Computed values

formula	symmetry	system	method	theoretical energy band gap [eV]	measured
Na2SiSeO6	R3	+2.25% (11-20) biaxial strain	evGW0@r2SCAN	6.1	-
Hg2AgAlS4	I-42m	-	HSE06 hybrid DFT	1.6	-
MgLaNS	R3m	-	mBJ	2.8	-
GaAl3BAs5	R3m	in the unit cell of InAl3BAs5	HSE06 hybrid DFT	0.8	-
ordered MgSn0.5Ge0.5S3	R3	-	DD-PBE0	1.9	-
BaTiN2	P4/nmm	-	PBEsol+DMFT	1.5	-
cubic antiperovskite Ca3GeO	-	at p = 8 GPa	SOGGA11	0.3	Ca3GeO (Imma) at ambient pressure: band gap 0.8 eV (powder, diffuse reflectance)
Na2MgSbH	P4/mmm	-	r2SCAN meta-GGA	0.0	-